Calculated properties

* orthorhombic Bi$_2$Se$_2$Te(100) slab (Immm, orthorhombic), 12.7 Å film: r2SCAN surface energy σ 0.22 J/m^2
* tetragonal MgCu$_2$SiSe$_4$ (I$\bar{4}$2m, tetragonal): PBEsol (remark: without LO-TO splitting) highest phonon wavenumber at q = 0 (without LO–TO splitting) 404 1/cm
* trigonal NiAuAgIn$_2$(11$\bar{2}$0) slab (P3m1, trigonal), 4.4 Å film: r2SCAN work function φ 4.38 eV
* orthorhombic Zr$_3$PtN (Cmcm, orthorhombic), neutral V$_{\mathrm{Zr}}$ center (15-fold site), 30-atom cell: HSE06 density of electronic states g(E) within roughly 0.4 eV on either side of the Fermi level 0.459 states/eV per atom
* orthorhombic TiPt$_5$(100) slab (Cmmm, orthorhombic), 5.8 Å film: AM05 density of electronic states g(E) within roughly 0.2 eV on either side of the Fermi level 0.727 states/eV per atom
* tetragonal Pt$_2$CuAl(100) slab (I4/mmm, tetragonal), 6.0 Å film: r²SCAN+SOC work function φ 4.98 eV
* tetragonal PtPd$_5$As (P4/mmm, tetragonal): PBEsol density of electronic states g(E) within roughly 0.4 eV on either side of the Fermi level 0.853 states/eV per atom
* tetragonal Ir$_8$Co(100) slab (I4/mmm, tetragonal), 12.1 Å film: PBEsol surface energy σ 3.41 J/m^2
* rhombohedral Au$_2$Ag$_2$In (R3m, rhombohedral), neutral Au$_{\mathrm{Ag}}$ center (next to 9 Ag and 3 Au), 35-atom cell: r2SCAN density of electronic states g(E) within roughly 0.4 eV on either side of the Fermi level 0.306 states/eV per atom
* orthorhombic ZrTaN$_3$(001) slab (Pnma, orthorhombic), 12.0 Å film: HISS+SOC VBM depth below vacuum 5.97 eV
* orthorhombic Si$_2$N$_2$O (Cmc2$_1$, orthorhombic), Mn$_{\mathrm{Si}}$ center, 1 in 16: mBEEF calculated HOMO-LUMO energy gap ΔE$_{HL}$ 1.201 eV
* rhombohedral Ti$_3$MoC$_3$N(11$\bar{2}$0) slab (R3m, rhombohedral), 6.0 Å film: PBEsol density of electronic states g(E) within roughly 0.2 eV on either side of the Fermi level 0.524 states/eV per atom
* rhombohedral ordered CaMg$_{1.5}$Zn$_{0.5}$ (R$\bar{3}$m, rhombohedral), Sn$_{\mathrm{Zn}}$ center, 1 in 4: PET-MAD-S 1.6 (machine-learned potential) ΔE$_{sub}$ -1.04 eV
* tetragonal LaFeSi$_3$(100) slab (I4mm, tetragonal), 6.2 Å film: HSE06 (remark: doubtful: it includes the strain energy of another functional's geometry) surface energy σ 1.45 J/m^2
* monoclinic Pd$_2$GeO$_6$ (C2/m, monoclinic), ultrathin sheet, 1 layer: rVV10 calculated minimum direct energy gap 1.708 eV
* Mg2AgF5 (Cmcm), Cl substituting for F (site 3 of 3), 1 in 30: HSE06 calculated largest energy gap near the Fermi level 4.029 eV, calculated HOMO-LUMO energy gap ΔE$_{HL}$ 4.029 eV
* orthorhombic PtNi$_5$Al$_6$ (Pmmm, orthorhombic), neutral O$_{\mathrm{i}}$ center, 24-atom cell: HSE12s density of electronic states g(E) within roughly 0.4 eV on either side of the Fermi level 0.253 states/eV per atom
* orthorhombic Mg$_2$La$_3$Au$_3$Sn(010) slab (Amm2, orthorhombic), 6.5 Å film: MACE-MPA-0 (machine-learned potential) surface energy σ 0.94 J/m^2
* anticotunnite Mg$_2$Si(001) slab, 12.0 Å film: r2SCAN work function φ 3.54 eV
* triclinic Cd$_2$Zn$_3$Hg$_3$S$_6$Se$_2$ (P1, triclinic): MACE-MPA-0 (machine-learned potential) formation energy per atom -0.50 eV/atom
* Lu2Si2O7 (P21/m), neutral O vacancy (site 5 of 5), 44-atom cell: HISS calculated largest energy gap near the Fermi level 5.368 eV, calculated HOMO-LUMO energy gap ΔE$_{HL}$ 5.368 eV [experiment: undoped Lu2Si2O7 (C2/m): optical gap 7.15 eV (10 K, exciton peak in synchrotron VUV luminescence excitation)]
* Ni$_2$AgIn$_2$, thin film exposing the (0001) face, about 10 Å thick (on the ordered crystal's own axes), with Bi for the outermost In: PBEsol work function φ 4.05 eV
* Mg2NiSO3 (Amm2): PBEsol calculated electronic band gap 0.50 eV
* Ca2SnSiO6 (C2/m): MACE-MPA-0 (machine-learned potential) (remark: doubtful: the cell and its end members may not have kept one structure) ΔH$_{mix}$ relative to CaSnO$_3$ (Cmcm) and CaSiO$_3$ (Cmcm) 41.41 meV per atom
* Ga2Al2P3As (Cmm2): PET-OMat-S+D3(BJ) (machine-learned potential) elastic Debye temperature θ$_D$ 429.8 K
* triclinic Pd$_{13}$Sn$_2$(001) slab (P$\bar{1}$, triclinic), 15.4 Å film: r2SCAN average nearest-neighbor distance 2.730 Å, distance between the top and bottom atomic planes of the slab 14.61 Å, shortest nearest-neighbor distance 2.644 Å
* Ta3NbS8 (R3m): rev-vdW-DF2 formation energy per atom -1.20 eV/atom
* tetragonal Mg$_4$AgIn$_5$(110) slab (P4/mmm, tetragonal), 9.1 Å film: r2SCAN surface energy σ 0.65 J/m^2
* monoclinic Ag$_2$CdSiS$_3$Se(010) slab (Cm, monoclinic), 7.8 Å film: HISS+SOC electron affinity 4.04 eV
* monoclinic Ca$_4$Cu (Cc, monoclinic), Ag$_{\mathrm{Cu}}$ center, 1 in 6: r²SCAN+rVV10 ΔE$_{sub}$ -0.60 eV
* orthorhombic KP(100) slab (P2$_1$2$_1$2$_1$, orthorhombic), 12.0 Å film: MS-PBEl electron affinity 2.25 eV
* Co4PtNi3 (Pmma), Au substituting for Ni (site 3 of 3), 1 in 12: r2SCAN density of electronic states g(E) within roughly 0.4 eV on either side of the Fermi level 0.819 states/eV per atom, spin polarization near E$_F$ -67.96 %, net spin magnetization integrated over the cell 40.81 Bohr magnetons, max. atomic spin moment m$_s$ 2.078 Bohr magnetons